UMo13P9 (P-6m2) | r²SCAN (remark: the magnetic order is undecided) | maximum local magnetic moment: 1.92 Bohr magnetons | saturation magnetization: 0.07 T | absolute spin polarisation at the Fermi level: 11 %
rhombohedral NaNiFeF6 (R3) | PBE | crystal density: 3.55 g/cm^3 | energy relative to the most stable decomposition products: 14 meV per atom | cohesive energy E_c: 4.13 eV atom⁻¹
rhombohedral NaLiV2Cl6 (R3) | r2SCAN+U | crystal density: 2.68 g/cm^3 | energy relative to the most stable decomposition products: 22 meV per atom
hexagonal Tl2YCuTe3 (P6_3/mmc) | r2SCAN+rVV10 | cell volume per atom: 31.1 Å³ per atom
cubic MnP (P2_13) | PBE | cell volume per atom: 11.3 Å³ per atom [lab value: MnP (Pnma): volume 12.34 Å³/atom (diffraction)]
CuTe2Cl (P21/c) | PBE | cell volume per atom: 30.8 Å³ per atom [lab value: volume 27.39 Å³/atom (diffraction)]
orthorhombic TiIrAl (Pnma) | PBE | cell volume per atom: 15.0 Å³ per atom
triclinic Cr3F8 (P-1) | r2SCAN+U | calculated band gap: 1.53 eV
tetragonal W2MnB2 (P4/mbm) | PBE | magnetic moment: 0.00 μB per atom
trigonal MnCoGa (P-3m1) | r²SCAN | magnetic moment: 0.00 μB per atom
triclinic LuBi(BO3)2 (P-1) | r²SCAN | calculated band gap: 4.71 eV
monoclinic AcBi3Fe4O12 (Pm) | r2SCAN+U | formation energy per atom: -1.84 eV atom⁻¹
Yb2CdPb (Fm-3m) | r²SCAN | magnetic moment: 0.00 μB per atom
CsAuS3 (P21/c) | r2SCAN+rVV10 | compression modulus: 17 GPa
orthorhombic CsCoCrF6 (Imma) | a test of r2SCAN+U's magnetic order (no splitting calculated) | average altermagnetic splitting ⟨ΔE⟩ from HSE06: 0.000 eV
Al3SbSe4 (P21/m) | r²SCAN | high-frequency dielectric constant ε_∞ (r2SCAN): 6.33